DFT results

HfO4Sn [Cmmm], (010) face, 13.8 Å thick film by PBE -> ionization potential (IP) 7.31 eV
Sb2Te3 [R-3m], 2D sheet, number of layers: 2 by LDA -> electron affinity 4.58 eV
ordered Sn1.5Si1.5N4 [P-6], O replacing N (next to 3 Si), site fraction 1/16 by PBEsol -> substitutional energy -0.87 eV
PtTe [R-3m], neutral Pt antisite on the Te site, 28 atoms/cell by r2SCAN+rVV10 -> density of states within about 0.4 eV of the Fermi energy 0.477 states/eV per atom
GaMnNi2 [I4/mmm] by PET-OMat-S (machine-learned potential) -> formation energy from the elements -0.31 eV atom⁻¹; vs measured: GaMnNi2 (Fm-3m): formation enthalpy -119.2 kJ/mol (298 K, direct reaction calorimetry)
AgInTe2 [R3m] by PW91 (remark: doubtful: it includes the strain energy of another functional's geometry) -> formation energy from the elements -0.02 eV atom⁻¹; vs measured: AgInTe2 (I-42d): formation enthalpy -115 kJ/mol (at 298 K, by electromotive force measurements)
Ta2O5 [Cmmm] by r²SCAN (remark: doubtful: it includes the strain energy of another functional's geometry) -> formation energy from the elements -3.10 eV atom⁻¹; vs measured: Ta2O5 (β, orthorhombic): formation enthalpy -2047.3 kJ/mol
K3AgCrSeO8 [P3m1] by PBE -> calculated band gap 2.44 eV
Fe2SSe [P4mm], sheet, 1 layer by LDA (remark: doubtful) -> work function 4.58 eV
BiSbSeTe2 [C2/m], 2D sheet, number of layers: 2 by r2SCAN+rVV10 -> ionization potential (IP) 5.06 eV
Ga8LaNa [C2/m], (010) face, 4.4 Å thick film by PBE -> work function 4.01 eV
wurtzite ClCu, (11-20) face, 5.6 Å thick film by PBE+D3(BJ) -> ionization potential (IP) 5.43 eV
O4OsPt [Cmmm] by RPBE -> formation energy from the elements -0.62 eV atom⁻¹
RuMnO4 [Cmmm] by PBE (remark: doubtful) -> density of states within about 0.2 eV of the Fermi energy 0.494 states/eV per atom, spin polarization near E_F 28.65 %, maximum local spin moment 2.613 μ_B
alpha-Ga, (001) face, 11.2 Å thick film by PBEsol -> surface energy 0.73 J/m^2; vs measured: Ga (Cmce): mean surface energy 0.77 J/m² (293 K)
MoPO5 [P4/n] by PBEsol -> average volume per atom 11.6 A^3/atom; vs measured: MoPO5 (Cc): volume 12.23 Å³/atom (300 K, diffraction)
CHfN3Zr3 [R3m] by r2SCAN+rVV10 -> density of states within about 0.4 eV of the Fermi energy 0.259 states/eV per atom
GeHfO4 [Cmmm], (100) face, 9.9 Å thick film by BLYP (remark: doubtful: it includes the strain energy of another functional's geometry) -> surface energy 0.76 J/m^2
BiSSbTe2 [Cm] by r²SCAN -> formation energy from the elements -0.24 eV atom⁻¹
ZrTiN [Pmn21], neutral Ti-on-Zr antisite, 24-atom cell, from the pure elements by PET-OMat-S (machine-learned potential) -> ΔE_f -0.01 eV
ordered AlSe0.5S0.5 [Pmn21], (100) face, 11.2 Å thick film by PBE -> avg. NN distance r_NN 2.305 Å, distance between the top and bottom atomic planes of the slab 9.892 Å, smallest interatomic separation 2.171 Å
Al3PAs2 [P3m1], neutral Al vacancy (next to 3 As and 1 P), 24-atom cell by PBEsol -> mean outward displacement of first-shell atoms from the defect site -0.158 Å, maximum host-atom displacement 0.170 Å
Ca2N [R-3m], (11-20) face, 3.6 Å thick film by PBEsol -> avg. NN distance r_NN 2.182 Å, distance between the top and bottom atomic planes of the slab 1.902 Å, smallest interatomic separation 2.182 Å
Li2PbGeS4 [I-42m], (100) surface, 9.7 Å film by r²SCAN -> ionization potential (IP) 6.46 eV